Calculated properties

Within DFT (r2SCAN), tetragonal GdMn2Si2 in I4/mmm (+1.6% equibiaxial strain in (001), other strain components zero) (remark: doubtful: the cells may be in different spin or electronic states, so their differences needn't come from the stated change) is found to have a net magnetization of 2.75 μB/atom. Measurements on unstrained GdMn2Si2 (tetragonal ThCr2Si2-type, I4/mmm) find a saturation moment per atom of 0.9 μB (5 K, vibrating sample magnetometry).